DFT results

Calculations on BiRuFe2O6 in R3 with CHGNet 0.3.0 (machine-learned potential) (remark: without LO-TO splitting) yield a top zone-centre optical mode of 572 1/cm.

Calculations on Sb2AlP2As in No. 156 with PET-MAD-S 1.6 (machine-learned potential) (remark: without LO-TO splitting) yield a top zone-centre optical mode of 520 1/cm.

Calculations on Ti2N2O in No. 36 with SevenNet-0+D3(BJ) (machine-learned potential) (remark: without LO-TO splitting) yield a top zone-centre optical mode of 739 1/cm.

With PET-OMAD-S (machine-learned potential), we obtain for Cu4GeSiSb4 in Amm2 (remark: doubtful: it relaxed to a cell whose proportions differ from the given one's by over 8%; without LO-TO splitting) a top zone-centre optical mode of 336 1/cm.

Calculations on SnSiO4 in No. 65 (under biaxial strain of -1.5% in the (100) plane) with GGA-PBEsol (remark: without LO-TO splitting) yield a top zone-centre optical mode of 858 1/cm.

With GGA-PBEsol, we obtain for Li2MgZrO4 in No. 119 (uniaxial ε_[001] = +1.6%, ε_⊥ = 0) (remark: without LO-TO splitting) a top zone-centre optical mode of 532 1/cm.

With PET-OMAD-S (machine-learned potential), we obtain for CuO (copper(II) oxide) in No. 136 (remark: without LO-TO splitting) a top zone-centre optical mode of 534 1/cm. Experimentally, CuO (monoclinic tenorite, C2/c) has a highest zone-centre phonon of 633.5 cm⁻¹ (powder, in situ Raman).

Calculations on Al4PAs3 in No. 121 with PBE+D3(BJ) (remark: without LO-TO splitting) yield a top zone-centre optical mode of 413 1/cm.

With GFN1-xTB (tight binding), we obtain for a two-dimensional crystal of WMoS4 (uniaxially strained in-plane by +2%, normal to a shortest lattice vector) (remark: without LO-TO splitting) a top zone-centre optical mode of 428 1/cm.

Calculations on Ge5C3 in No. 215 (-1% strain applied along the [001] axis) with PET-OMat-S (machine-learned potential) (remark: without LO-TO splitting) yield a top zone-centre optical mode of 600 1/cm.

Calculations on CoAu2Cu in No. 12 with SevenNet-0 (machine-learned potential) (remark: without LO-TO splitting) yield a top zone-centre optical mode of 210 1/cm.

With SevenNet-0 (machine-learned potential), we obtain for AuAgO in No. 216 (remark: without LO-TO splitting) a top zone-centre optical mode of 109 1/cm.

Calculations on PbSnTe2 in No. 166 with MS2 (remark: without LO-TO splitting) yield a top zone-centre optical mode of 110 1/cm. Experiment gives Pb0.5Sn0.5Te (alloy, cubic rocksalt, Fm-3m) a highest zone-centre phonon of 29.04 cm⁻¹ (5 K, inelastic neutron scattering).

Calculations on BaPI in No. 9 (under biaxial strain of +1.6% in the (010) plane) with GGA-PBE (remark: without LO-TO splitting) yield a top zone-centre optical mode of 195 1/cm.

Calculations on 3R-WS2 in R3m (+1.2% shear strain between [1-100] and [0001]) with DFT-LDA (remark: without LO-TO splitting) yield a top zone-centre optical mode of 437 1/cm. In the lab, unstrained WS2 (P63/mmc) shows a highest zone-centre phonon of 438.3 cm⁻¹ (powder, 300 K, infrared reflectance).

With PET-OMat-S (machine-learned potential), we obtain for Ag12Sn3Sb in No. 25 (remark: without LO-TO splitting) a top zone-centre optical mode of 137 1/cm.

Calculations on CrNiB8 in No. 12 with PET-OMat-S (machine-learned potential) (remark: without LO-TO splitting) yield a top zone-centre optical mode of 895 1/cm.

Calculations on PbZnTe2 in P3m1 with SevenNet-l3i5 (machine-learned potential) (remark: without LO-TO splitting) yield a top zone-centre optical mode of 169 1/cm.

With r²SCAN+rVV10, we obtain for PbHgS2 in No. 160 (remark: without LO-TO splitting) a top zone-centre optical mode of 316 1/cm.

Calculations on fluorite-type platinum dialuminide in No. 225 (under biaxial strain of +1% in the (001) plane) with GGA-PBE (remark: without LO-TO splitting) yield a top zone-centre optical mode of 294 1/cm.

With PET-OMat-S (machine-learned potential), we obtain for TiSi in Cmmm (+1% uniaxial strain along [001]) (remark: without LO-TO splitting) a top zone-centre optical mode of 361 1/cm.

With GFN1-xTB (tight binding), we obtain for TiSi3C4 in No. 156 (remark: without LO-TO splitting) a top zone-centre optical mode of 790 1/cm.

With PET-MAD-S 1.6 (machine-learned potential), we obtain for rock-salt lead(II) selenide in No. 225 (under biaxial strain of -2% in the (001) plane) (remark: without LO-TO splitting) a top zone-centre optical mode of 70 1/cm. Measurements on unstrained PbSe (NaCl type, Fm-3m) find a zone-centre TO phonon of 44 cm⁻¹ (77 K).

With MACE-MPA-0 (machine-learned potential), we obtain for MnCoGeSi in P21 (remark: without LO-TO splitting) a top zone-centre optical mode of 346 1/cm.

Calculations on NbRuCo2 in No. 123 with PET-OMat-S (machine-learned potential) (remark: without LO-TO splitting) yield a top zone-centre optical mode of 230 1/cm.

With AM05, we obtain for Ca3BiCl3 in No. 221 (remark: without LO-TO splitting) a top zone-centre optical mode of 251 1/cm.

Calculations on PbFCl-type bismuthyl bromide (under biaxial strain of +0.8% in the (001) plane) with PBE+D3(BJ) (remark: without LO-TO splitting) yield a top zone-centre optical mode of 444 1/cm.

Calculations on Hg6SSe4Te in No. 156 with PET-OMat-S (machine-learned potential) (remark: without LO-TO splitting) yield a top zone-centre optical mode of 226 1/cm.

With GGA-PBEsol, we obtain for Föppl-structure lithium peroxide (+0.5% strain applied along the [11-20] axis) (remark: without LO-TO splitting) a top zone-centre optical mode of 829 1/cm. In experiments on unstrained LiO (P63/mmc), the highest zone-centre phonon is 790 cm⁻¹ (powder, Raman).

Calculations on NaSr2SiI in No. 99 (-2% strain applied along the [001] axis) with r²SCAN (remark: without LO-TO splitting) yield a top zone-centre optical mode of 301 1/cm.

With r²SCAN, we obtain for zinc-blende ZnS (remark: without LO-TO splitting) a top zone-centre optical mode of 271 1/cm. In experiments on ZnS (F-43m), the highest zone-centre phonon is 278 cm⁻¹ (at 16 K, by Raman scattering).

Calculations on Sc4InN5 in No. 166 with SevenNet-l3i5+D3(BJ) (machine-learned potential) (remark: without LO-TO splitting) yield a top zone-centre optical mode of 689 1/cm.